At the DFT-PBEsol level, Ti2NbIn in Cmcm shows a lowest optical phonon at the zone centre (negative if imaginary) of 72.86 cm⁻¹.
According to DFT-HSE06, AgCr4AlS8 in F-43m (remark: not the ground state) has a calculated widest gap near the Fermi level of 1.879 eV, a calculated gap between filled and empty levels of 1.879 eV and a largest spin moment on one atom of 3.087 μB.
At the DFT-PBEsol level, a (11-20) film of RbMgCrBr6 (about 10 Å thick) shows a lattice constant a of 7.700 Å, a lattice constant b of 11.51 Å, a mean distance to the nearest neighbour of 2.550 Å and a height between the outermost atoms of 9.881 Å.
At the DFT (LDA) level, K2NaZnF6 in Fm-3m shows a volume of 13 Å³/atom.
At the DFT-HSE06 level, the (110) surface of LuPo in Fm-3m (thickness t = 10.9 Å) shows a density of states within about 0.2 eV of the Fermi level of 0.760 states/eV per atom.
At the MACE-MPA-0 (machine-learned potential) level, the (001) surface of Pb2O3 in P21/c (10.8 Å film) shows a surface energy of 0.6 J/m2.
According to DFT-r2SCAN, a neutral Si vacancy defect (Vac_Si) (4-fold site) in YPtSi2 in P2_1/m (vs. pure elements, 32 atoms/cell) has a formation energy of 1.4 eV.
According to HSEsol, the (11-20) surface of ScCu4P2 in R-3m (thickness t = 3.9 Å) has a density of states within about 0.2 eV of the Fermi level of 0.423 states/eV per atom.
According to DFT-r2SCAN, SnGe3 in Pmm2 has a lattice constant a of 4.154 Å, a lattice constant b of 6.853 Å, a lattice constant c of 7.236 Å, a density of 5.427 g/cm³, a mean distance to the nearest neighbour of 2.508 Å and a shortest distance between two atoms other than H of 2.457 Å.
According to r²SCANh+SOC, a neutral S vacancy defect (Vac_S) (site 4 of 8) in Sn3Pt2S8Se2 in P3m1 (60-atom supercell) has a calculated widest gap near the Fermi level of 0.744 eV and a calculated gap between filled and empty levels of 0.744 eV.
At the TASK level, Na3Ba2CaSb2Bi in Amm2 shows a mean electron effective mass of 0.40 m_e.
According to DFT (LDA), the (100) surface of LaIrRhSnP in P4/nmm (thickness t = 8.2 Å) (remark: doubtful: it includes the strain energy of another functional's geometry) has a surface energy of 1.3 J/m2.
According to DFT-HSE06, a substitutional Ga impurity at the Zn site (Ga_Zn) (4-fold site) in Ba2MgZn3Si4 in P-4m2 (1 in every 12 substituted) has a density of states within about 0.4 eV of the Fermi level of 0.181 states/eV per atom.
When Co2FeSi (Fm-3m) is measured, the ordered moment is 2.6 μB (L2_1 full Heusler, for Fe, 300 K, XMCD at L2). According to HSEsol, L21 Co2FeSi has a density of states within about 0.4 eV of the Fermi level of 0.112 states/eV per atom, a spin polarisation near the Fermi level of 99.89 % and a largest spin moment on one atom of 3.295 μB.
According to DFT-PBEsol, a substitutional Ag impurity at the Pt site (Ag_Pt) (next to 8 Al and 2 Cu) in RhPt2CuAl8 in P422 (1 in every 4 substituted) has a substitution energy of 2.4 eV.
At the BEEF-vdW level, the (010) surface of CdZnO2 in Cmc21 (12.6 Å film) shows an ionization energy of 5.6 eV.